First-principles data

Task: estimate the GGA-PBEsol result for Hf4CP4 [I4/mmm] (-1.2% biaxial strain in the (001) plane).
Answer: volume 23 A^3/atom

Q: What does PBE+D3(BJ) give for CdI2-type hafnium diselenide?
A: The volume is 24 A^3/atom.

Task: estimate the PET-OMat-S (machine-learned potential) result for Al1 Hf2 N3 Ti2 [P-3m1] (under 16 GPa pressure).
Answer: volume 12 A^3/atom

Q: What does PET-MAD-S 1.6 (machine-learned potential) give for Al2 Ga4 In1 N8 Y1 [Pm] (uniaxial strain ∥ [100]: +1.2%)?
A: The volume is 12 A^3/atom.

Q: What does optB88-vdW give for Cs3 Sr1 [Pm-3m]?
A: The volume is 92 A^3/atom.

Q: What does GGA-PBEsol give for O4 Ru1 W1 [Cmmm] ((010) biaxial strain, ε = +1%)?
A: The volume is 11 A^3/atom.

Task: estimate the r²SCAN result for Au4 Cu2 Pd3 Sb3 [P3m1].
Answer: volume 20 A^3/atom

As measured, unstrained Ti2O3 (R-3c) has a volume of 10.53 Å³/atom (diffraction).
Task: estimate the SevenNet-0 (machine-learned potential) result for Th2S3-type Ti2O3 [Pnma] (+2% biaxial strain in the (001) plane).
Answer: volume 9 A^3/atom

When MgCl2 (R-3m) is measured, the volume is 21.88 Å³/atom (diffraction).
Q: What does PBE+D3 give for chloromagnesite (magnesium chloride)?
A: The volume is 23 A^3/atom.

In the lab, unstrained In2Te5 (C2/c) shows a volume of 35.19 Å³/atom (diffraction).
Task: estimate the GGA-PBEsol result for In2Te5 [I4/m] (+2.25% uniaxial strain along [001]).
Answer: volume 34 A^3/atom

Q: What does GGA-PBEsol give for Co5Pt3SiGe3 [P3m1]?
A: The volume is 13 A^3/atom.

Q: What does RPBE give for Cd1 P1 Sb1 Si1 [R3m]?
A: The volume is 27 A^3/atom.

Task: estimate the GGA-PBE result for ScFe4Ni5Al2 [P4/mmm].
Answer: volume 12 A^3/atom

Q: What does SevenNet-l3i5 (machine-learned potential) give for ScTaO4 (scandium tantalate) [Pc] (under 3 GPa pressure)?
A: The volume is 11 A^3/atom.

Task: estimate the PET-OMAD-S (machine-learned potential) result for Ge1 N4 Sn2 [Pm] (under 4 GPa pressure).
Answer: volume 14 A^3/atom

Q: What does GGA-PBE give for ordered Sc0.8Al0.2N [C2/m] ((010) biaxial strain, ε = -1%)?
A: The volume is 11 A^3/atom.

Q: What does GGA-PBEsol give for Ca1 Hf2 S6 W2 [P4/mmm]?
A: The volume is 19 A^3/atom.

Q: What does Stillinger-Weber (force field) give for Cd1 Hg1 S1 Se1 [P3m1] (uniaxial strain ∥ [11-20]: +0.75%)?
A: The volume is 27 A^3/atom.

Task: estimate the r²SCAN result for Hf2 K1 O6 Sc1 [Amm2].
Answer: volume 14 A^3/atom

Task: estimate the GGA-PBEsol result for Al2 As6 In5 N1 [Imm2].
Answer: volume 24 A^3/atom

Task: estimate the LDA result for Al2 As1 Ga2 P3 [Pm] (uniaxial strain ∥ [100]: +0.8%).
Answer: volume 21 A^3/atom

Task: estimate the r²SCAN result for Hf1 O6 Sr2 Ti1 [I4/m].
Answer: volume 13 A^3/atom

Q: What does GGA-PBEsol give for Al2 Ga1 In1 N4 [Pm] ((010) biaxial strain, ε = -2.4%)?
A: The volume is 12 A^3/atom.

Task: estimate the rigid-ion Morse (force field) result for O6 Si2 Sn1 [C222].
Answer: volume 17 A^3/atom